When SrO2 in Pa-3 is calculated with HSE06, the computed Eg (direct) is 5.249 eV.
When Al3ScC3 in P63/mmc is calculated with GW (G0W0@HSE06), the computed Eg (direct) is 2.557 eV.
When ZnPb3Se4 in I-42m is calculated with HSE06, the computed Eg (direct) is 1.226 eV and the harmonic average of the effective mass of holes over crystal directions is 0.502 m_e.
As measured, Ga2Se3 (α, sphalerite, F-43m) has a smallest direct gap of 2.1 eV. We ran SCAN on Ga2Se3 in Pnma and found that its computed Eg (direct) is 1.489 eV.
When AlGa3AsSb3 in Cm (on the lattice of Ga3AlPSb3) is calculated with HSE06, the computed Eg (direct) is 0.870 eV.
As measured, unstrained CdGeAs2 (I-42d) has a band gap of 0.54 eV (298 K). When chalcopyrite CdGeAs2 in I-42d (+3% uniaxial strain along [110], other dimensions held) is calculated with HSE06, the computed Eg (direct) is 0.307 eV, the E_strain is 8.364 meV/atom and the uniaxial stress (tension positive) is 3.272 GPa.
When InCsBr2 in R-3m (+1.5% biaxial strain in the (0001) plane) is calculated with rev-vdW-DF2, the computed Eg (direct) is 2.795 eV.
When TaLaCa2O6 in R-3 (at 5 GPa) is calculated with HSE06, the computed Eg (direct) is 5.598 eV.
Experimentally, unstrained SnS2 (CdI2 type (C6), P-3m1) has a smallest direct gap of 2.88 eV (direct transition, optical absorption). We ran HISS+SOC on 4H-SnS2 in P63mc (+0.75% shear strain between [1-100] and [11-20]) and found that its computed Eg (direct) is 2.832 eV.
We ran SOGGA11-X on Ba2SiO4 in I4/mmm and found that its computed Eg (direct) is 6.782 eV.
We ran ωB97X on MgNaBN2 in I-4m2 (-0.75% uniaxial strain along [001]) and found that its computed Eg (direct) is 8.547 eV.
When Li2MgZnN2 in R3m (+4.5% shear strain between [11-20] and [1-100]) is calculated with r2SCAN, the computed Eg (direct) is 1.795 eV.
We ran B1WC on Pt2TiZrSi2 in P-4m2 (-2.4% biaxial strain in the (100) plane) and found that its computed Eg (direct) is 1.921 eV.
When GeSi7 in Pmm2 (+2% uniaxial strain along [001]) is calculated with GAM, the computed Eg (direct) is 1.087 eV.
When Hg2Cd3Se2Te3 in R3m is calculated with HSE06, the computed Eg (direct) is 0.450 eV.
In experiments on unstrained BeGeN2 (Pmc21), the band gap is 4.9 eV (powder, diffuse reflectance). When chalcopyrite BeGeN2 (+2.4% biaxial strain in the (001) plane) is calculated with r2SCAN, the computed Eg (direct) is 3.536 eV.
We ran HSE06 on PdSrH2 in R-3m and found that its computed Eg (direct) is 1.434 eV.
We ran HISS on Nb2Mg3O8 in C2/m and found that its computed Eg (direct) is 7.097 eV, its G_Hill is 59.99 GPa, its VRH Young's modulus is 154.4 GPa, its Poisson's ratio (Hill) is 0.287, its longitudinal wave velocity of the polycrystalline aggregate is 6.884 km/s and its speed of sound (shear waves, polycrystal) is 3.761 km/s.
When Pt2SnS6 in C2/m is calculated with HSE06+D3(BJ), the computed Eg (direct) is 2.143 eV and the harmonic average of the effective mass of holes over crystal directions is 0.750 m_e.
When ZrCdNa2O4 in I-4 is calculated with PBEsol, the computed Eg (direct) is 2.958 eV.
When HgCd5S6 in P31m (on the lattice of Cd5HgSe6) is calculated with SOGGA11-X, the computed Eg (direct) is 3.179 eV.
When CsInW2O8 in P-3m1 is calculated with GW (G0W0@r2SCAN), the computed Eg (direct) is 6.989 eV.
When CuGaSeTe (I-42d) is measured, the band gap is 1.5 eV (film, optical transmittance and reflectance). We ran PBEsol0 on CuGaSeTe in I212121 (+0.8% biaxial strain in the (100) plane) and found that its computed Eg (direct) is 1.636 eV.
Experiment gives ZrO2 (P21/c) a smallest direct gap of 5.3 eV (monoclinic, electron energy loss spectroscopy). We ran PBE0 on monoclinic ZrO2 in P21/c and found that its computed Eg (direct) is 6.021 eV.
When Mg2Cd2ZnSe5 in Imm2 is calculated with r2SCAN+rVV10, the computed Eg (direct) is 1.850 eV.
When HfCs2I6 in Fm-3m is calculated with DD-r2SCANH, the computed Eg (direct) is 4.137 eV.
When SiGe in P-4m2 (+3% uniaxial strain along [100], other dimensions held) is calculated with HSE12s, the computed Eg (direct) is 0.829 eV.
We ran HISS on Ca2SrBa3S6 in Cm and found that its computed Eg (direct) is 3.724 eV.
We ran TASK on AlBN2 in Pc (+0.5% uniaxial strain along [001]) and found that its computed Eg (direct) is 4.501 eV.
As measured, MgF2 (P42/mnm) has a band gap of 12.0 eV. We ran HSE06 on MgF2 in Fd-3m and found that its computed Eg (direct) is 8.548 eV.
Experimentally, unstrained Hf3N4 (cubic Th3P4 type, I-43d) has a band gap of 1.8 eV (nearly direct; spectroscopy combined with theory, soft X-ray spectroscopy). We ran QSGW on cubic Hf3N4 in I-43d (+3% uniaxial strain along [110]) and found that its computed Eg (direct) is 2.030 eV.
When PbNa2Se2 in P-3m1 is calculated with HSE06, the computed Eg (direct) is 2.297 eV.